Calculated properties

LAK gives Nb_Ta (site 1 of 3) in TaVN₂ (space group P6̄, no. 174) (16.7% Nb) a density of states within about 0.4 eV of the Fermi level of 0.199 states/eV per atom.

DFT (LDA) gives neutral Va_N (site 5 of 6) in InGa₃Al₂N₆ (space group Cm, no. 8) (36-atom cell) (remark: doubtful) a net spin moment of the cell of 0.459 μB and a largest spin moment on one atom of 0.052 μB.

DFT-PBEsol gives neutral Va_F (site 1 of 2) in ferruccite (NaBF₄) (space group Cmcm, no. 63) (36-atom cell) a mean outward shift of the defect site's first shell of neighbours of -0.083 Å and a largest shift of a host atom of 0.091 Å.

DFT-r2SCAN gives neutral Va_W (next to 3 S and 3 Se) in WSeS (space group P6̄m2, no. 187) (36-atom cell) (remark: doubtful) a net spin moment of the cell of 0.231 μB and a largest spin moment on one atom of 0.050 μB.

MACE-MPA-0+D3(BJ) (machine-learned potential) gives a two-dimensional crystal of ordered In₀.₅Ga₀.₅S (space group P3̄m1, no. 164) (1 layer) a cleavage energy of 0.33 J/m².

DFT-PBE gives the (100) surface of HfZrSi2 (space group Pmn21) (5.6 Å film) (remark: doubtful) a density of states within about 0.2 eV of the Fermi level of 0.381 states/eV per atom.

PET-OMAD-S (machine-learned potential) gives the (010) surface of TiIrO₄ (space group Cmmm, no. 65) (6.5 Å film) a surface energy of 0.86 J/m².

vdW-DF-C09 gives the (0001) surface of Zr₃C₂ (space group R3̄c, no. 167) (10.7 Å film) a density of states within about 0.4 eV of the Fermi level of 0.743 states/eV per atom.

PET-OMat-S+D3(BJ) (machine-learned potential) gives a neutral Zn vacancy in CdHgZnSe3 (space group Imm2) (30-atom cell, from the pure elements) a formation energy of 2.85 eV.

SCAN predicts that Li₃InGa (space group R3m, no. 160) has a density of states within about 0.2 eV of the Fermi level of 0.201 states/eV per atom.

DFT (LDA) gives neutral Va_O in ReO3-type WO₃ (32-atom cell) (remark: doubtful: the moment doesn't fit the electron count, so bands are partly filled on this k-mesh) a net spin moment of the cell of 0.504 μB and a largest spin moment on one atom of 0.090 μB.

DFT-PBE predicts that CaF2-type PtAl₂ has a density of states within about 0.2 eV of the Fermi level of 0.398 states/eV per atom and a mean Fermi velocity of 9.858 10⁵ m/s.

r2SCAN+rVV10 predicts that Ga₃Al₃N₅P (space group P3m1, no. 156) has a density of states within about 0.4 eV of the Fermi level of 0.041 states/eV per atom.

DFT (LDA) gives ordered Ge₀.₅Si₀.₅O₂ (space group P4̄2₁m, no. 113) a calculated widest gap near the Fermi level of 3.265 eV and a calculated gap between filled and empty levels of 3.265 eV.

MS2 predicts that ordered Hf₀.₅Ti₀.₅MoO₄ (space group Pmmm, no. 47) (remark: doubtful: it includes the strain energy of another functional's geometry) has a formation energy of -2.62 eV per atom.

rev-vdW-DF2 gives a sheet of GeBi2Te4 (space group R-3m) (1 layer) a mean distance to the nearest neighbour of 3.038 Å, a height between the outermost atoms of 11.08 Å and a lattice constant a of 4.334 Å.

PBE+rVV10L+U predicts that HfZrTiN₃ (space group P3m1, no. 156) has a density of states within about 0.4 eV of the Fermi level of 0.338 states/eV per atom.

r2SCAN+rVV10 predicts that the (010) surface of ordered Ta₀.₅Nb₀.₅P (space group Cm, no. 8) (5.0 Å film) has a calculated band gap of 0.00 eV.

DFT-PBE predicts that the (110) surface of ordered AlP₀.₅As₀.₅ (space group Pmn2₁, no. 31) (3.4 Å film) (remark: doubtful: it includes the strain energy of another functional's geometry) has a surface energy of 0.62 J/m².

DFT-PBE predicts that Nb₂N (space group P3̄m1, no. 164) has a lattice constant a of 3.134 Å and a lattice constant c of 4.854 Å.

PET-OMat-S (machine-learned potential) gives ordered KCl₀.₆Br₀.₄ (space group C2/m, no. 12) a formation energy of -2.01 eV per atom.

r2SCAN+rVV10 gives a two-dimensional crystal of SnBiSbTe₄ (space group R3m, no. 160) (1 layer) (remark: doubtful) an electron affinity of 4.22 eV.

DFT-PBEsol gives the (101̄0) surface of PbSnS₂ (space group R3̄m, no. 166) (7.1 Å film) an ionization potential of 4.97 eV.

DFT (LDA) predicts that neutral Nᵢ in NbMo₂CN₂ (space group P3m1, no. 156) (24-atom cell, from the pure elements) (remark: doubtful: it includes the strain energy of another functional's geometry) has a formation energy of 2.04 eV.

DFT (LDA) gives AlOCl (space group Pmmn, no. 59) a volume of 14.2 Å³ per atom. In experiments on it, the volume is 16.71 Å³/atom (diffraction).

HSE06@PBE gives a sheet of Sn3SiS4Se4 (remark: doubtful) an ionization potential of 6.73 eV.

DFT (LDA) predicts that the (010) surface of Rb2Cs2Se3S3 (space group Cm) (15.9 Å film) (remark: doubtful: it includes the strain energy of another functional's geometry) has a surface energy of 0.29 J/m².

DFT-PBEsol predicts that the (112̄0) surface of ordered Mg₀.₅Zn₀.₅O (space group P3m1, no. 156) (4.9 Å film) has a mean distance to the nearest neighbour of 1.904 Å, a distance between the film's outermost nuclei of 3.298 Å and a shortest distance between two atoms of 1.863 Å.

DFT-PBE gives N_H (next to 2 Ga, 2 H and 1 Zr) in ZrGaH₃ (space group C2/c, no. 15) (1 in 18) a density of states within about 0.4 eV of the Fermi level of 0.231 states/eV per atom.

DFT-PBEsol gives Pt_Ag (site 2 of 4) in AgAlTe₂ (space group Pm, no. 6) (1 in 8) a density of states within about 0.4 eV of the Fermi level of 0.450 states/eV per atom.

DFT-PBE predicts that the (010) surface of AuAlC₂N₄ (space group C2/m, no. 12) (4.8 Å film) has an ionization potential of 5.79 eV.

DFT-r2SCAN gives the (010) surface of Ti₂CuAl₃ (space group Cm, no. 8) (5.8 Å film) a density of states within about 0.2 eV of the Fermi level of 0.880 states/eV per atom.